DFT results

Within HISS, the (010) facet of Sc2S3 [Fddd] (7.7 Å film) is found to have a computed lowest direct band-gap energy E_dir of 2.630 eV. As measured, bulk Sc2S3 (Fddd) has a band gap of 2.78 eV.
Rh_Si (site 1 of 2) in beta-B3Si (1 in 8) was studied in HISS, where its computed largest energy gap near the Fermi level equals 1.160 eV, its computed highest occupied to lowest unoccupied eigenvalue gap equals 1.160 eV, its total spin magnetic moment of the cell equals 1 Bohr magnetons and its maximum local spin moment equals 0.477 Bohr magnetons. Experimentally, undoped B3Si (Imma) has a band gap of 2.0 eV (diffuse reflectance).
Within r2SCAN+SOC, the (101) facet of Nb5Mo4Cu [P4/mmm] (9.4 Å film) is found to have a computed band-gap energy of 0.00 eV.
Ti4MnCo [P2/m] was studied in LDA, where its atomic volume equals 13.3 Å3/atom.
Within HSE06, CaZnPtGe2 [I-4m2] is found to have a N(E) within ~0.4 eV of EF of 0.271 states/eV per atom.
Within EAM (force field), NiCu3 [Pmmn] is found to have an atomic volume of 11.9 Å3/atom.
Cl_Se in a sheet of VSe2 (1 in 24) was studied in r2SCAN, where its work function Φ equals 5.26 eV.
FeTaO4 [C2/m] was studied in PBEsol+DMFT, where its largest long-lived d-shell local moment in the paramagnetic state equals 4.703 Bohr magnetons and its maximum instantaneous local moment of a d shell equals 4.731 Bohr magnetons.
Within PET-OMat-S (machine-learned potential), Au_Cd in Cs4CdZnPb2 [C2/m] (1 in 4) is found to have a substitutional energy of -0.26 eV.
Within r2SCAN, HfTaV2Ge2 [P4mm] is found to have a N(E) within ~0.4 eV of EF of 0.428 states/eV per atom.
Within r2SCAN+rVV10, a sheet of InSiS3 [C2/m] (2 layers) is found to have a CBM depth below vacuum of 4.34 eV.
The (001) surface of LuVO3 [Pnma] (7.7 Å film) was studied in WC, where its net magnetization equals 0.40 μB per atom.
Within BEEF-vdW, PtCo2Ru2Al5 [C2/m] is found to have a computed band-gap energy of 0.00 eV.
Within r2SCAN, the (110) facet of NbMo2 [I4/mmm] (9.0 Å film) is found to have a work function Φ of 4.42 eV.
He_i^{0} in MgY2Rh [P4/mmm] (32-atom cell, from the pure elements) was studied in N12 (remark: doubtful: it includes the strain energy of another functional's geometry), where its E_form equals 1.70 eV.
The (100) surface of Sc4TiO4Se4 [C2/m] (19.7 Å film) was studied in vdW-DF-C09 (remark: doubtful: it includes the strain energy of another functional's geometry), where its surface energy σ equals 1.09 J m⁻².